crystal, space group, case, theory, result, expt.
Ir2Sb, Fm-3m, -, PBEsol, compression modulus 221 GPa, -
Cd13Fe, C2/m, under uniaxial strain of -3% in the [010] direction, PBEsol, distance from Cd to its farthest first-shell neighbor 3.630 Å; mean transverse normal strain 1.314 %, -
WSe2, -, "2D form, +2% in-plane biaxial strain", SevenNet-l3i5 (machine-learned potential), strain energy 10.86 meV/atom; mean in-plane 2D stress (positive = tensile) 2.621 N/m, -
Co3Ta, R-3m, -, WC, electronic DOS in a window of about ±0.4 eV centered on the Fermi energy 1.056 states/eV per atom, -
Co2NaSbO4, P4/nmm, -, PBE+U, lattice parameter along the a axis 7.212 Å; lattice parameter c 4.748 Å, -
GaIn3P4, Pmmm, -, PBE+D3(BJ), calculated Eg 0.00 eV, "In0.75Ga0.25P (P63mc): band gap = 1.6 eV (nanostructure, 10 K, photoluminescence assigned to band-to-band emission)"
Pb5Si6, C2/c, at a pressure of 6 GPa, PBE, electronic DOS in a window of about ±0.4 eV centered on the Fermi energy 0.435 states/eV per atom, -
LiCH3O3, Pna21, -, PBE+D3(BJ), volume per atom 9.6 Å³/atom, -